{"compound": "WZrS4", "space_group": "I-4", "method": "DFT (PBEsol)", "average volume per atom [Å³ per atom]": 22.6}
{"compound": "GeSiN2O", "space_group": "Cc, #9", "system": "at 6 gigapascals", "method": "PET-OMat-S (machine-learned potential)", "average volume per atom [Å³ per atom]": 12.3}
{"compound": "PtSn4-type IrSn4", "system": "ε_biax = +1.5% in the (001) plane", "observed": "unstrained IrSn4 (I41/acd): volume 22.66 Å³/atom (diffraction)", "method": "DFT (r2SCAN)", "average volume per atom [Å³ per atom]": 23.7}
{"compound": "AuCu3-type lanthanum tristannide", "system": "+0.75% [001] uniaxial strain", "observed": "unstrained LaSn3 (Pm-3m): volume 27.34 Å³/atom (diffraction)", "method": "DFT (LDA)", "average volume per atom [Å³ per atom]": 26.2}